DFT results

calcium copper oxide (CaCu4O3) (space group #46) by DFT (r2SCAN) => total magnetic moment per atom 0.00 μB/atom
Cu3(PO4)2 (space group #14) by a study of an altermagnet's splitting in HSE06 (with r2SCAN's k-mesh correction) (remark: from a coarse k-mesh) => mean altermagnetic spin-splitting energy calculated with the HSE06 hybrid functional 0.015 eV
ZrNb3Fe8 intermetallic (space group #115), (111) face by DFT (r2SCAN) => surface energy 2.70 J/m^2
Sc2SeS (space group #160) by DFT (r2SCAN) => density 4.38 g/cc, energy above the convex hull of competing phases 39 meV/atom, Fermi-level density of states 0.14 per eV per atom
CuMnVO4 (space group Pnma), (101) surface by r2SCAN+U+rVV10 (remark: perhaps lowered by a distortion) => surface energy 0.77 J/m^2
yttrium ruthenium oxide (YRuO4) (space group #13) by DFT (r2SCAN) => density 5.84 g/cc, energy above the convex hull of competing phases 23 meV/atom, cohesive energy 5.91 eV/atom
Ba3MoOSe4 (space group #2) by DFT (r2SCAN) => formation enthalpy -1.99 eV/atom
HfMo2O5 (space group C2/c) by DFT (r2SCAN) => total magnetic moment per atom 0.00 μB/atom
Cu2ZrGeO6 (space group #73) by DFT (r2SCAN) => V/N 10.9 Å³/atom
zinc cobalt hafnium oxide (ZnCo2HfO6) (space group #146) by r2SCAN+U => total magnetic moment per atom 0.00 μB/atom
manganese thorium nitride (MnThN3) (space group #221) by DFT (r2SCAN) (remark: the magnetic order is undecided) => maximum atomic magnetic moment μ_max 2.12 μ_B, J_s 0.00 T, abs((N_↑ − N_↓)/(N_↑ + N_↓)) at E_F 0.00 %, magnetic energy difference ΔE = E_other − E_FM (lowest-energy other order) -139 meV per magnetic atom
FeReF7 (space group C2/m) by r2SCAN+U+rVV10 => density 4.98 g/cc, energy above the convex hull of competing phases 38 meV/atom
Mg2CrBi intermetallic (space group #139) by r2SCAN+rVV10 => maximum atomic magnetic moment μ_max 4.19 μ_B, J_s 0.60 T, abs((N_↑ − N_↓)/(N_↑ + N_↓)) at E_F 1 %
vanadium silicide (V4Si) (space group #87) by DFT (r2SCAN) => formation enthalpy -0.28 eV/atom
bismuth vanadium oxide (BiV3O6) (space group #193) by r2SCAN+U+rVV10 => total magnetic moment per atom 0.00 μB/atom
lead oxide (Pb5O4) (space group #129) by r2SCAN+rVV10 => formation enthalpy -1.12 eV/atom
vanadium cobalt ruthenium silicide (VCoRuSi) (space group #129), (101) face by DFT (r2SCAN) => surface energy 2.63 J/m^2
Cr2NiIn intermetallic (space group #35) by DFT (r2SCAN) => V/N 15.2 Å³/atom
manganese chromium fluoride (MnCrF7) (space group #20) by r2SCAN+U+rVV10 => total magnetic moment per atom 0.00 μB/atom
Rh2S3 (space group R-3c) by DFT (r2SCAN) => V/N 16.3 Å³/atom [lab value: Rh2S3 (Pbcn): volume 15.54 Å³/atom (diffraction)]
Ti3VRu8Ge3Si (space group #221) by DFT (r2SCAN) => V/N 13.5 Å³/atom
La7Ti4OsO21 (space group P3c1) by r2SCAN+U => total magnetic moment per atom 0.00 μB/atom
tungsten rhodium arsenide (WRh3As5) (space group #6) by r2SCAN+rVV10 => formation enthalpy -0.41 eV/atom
HfGe2N4 (space group #62) by DFT (r2SCAN) => density 7.56 g/cc, energy above the convex hull of competing phases 74 meV/atom, cohesive energy 5.41 eV/atom